First-principles data

[PW91] Al in Fm-3m: DOS within ~0.4 eV of E_F = 0.403 states/eV per atom, Drude plasma energy ħω_p averaged over directions = 12.44 eV, orientationally averaged ρλ figure of merit = 5.038 10⁻¹⁶ Ω m²; vs expt.: plasma energy 14.75 eV (fcc, optical), product of resistivity and mean free path 7.6 10⁻¹⁶ Ω m² (single crystal, by Fuchs' model, residual resistivity against thickness)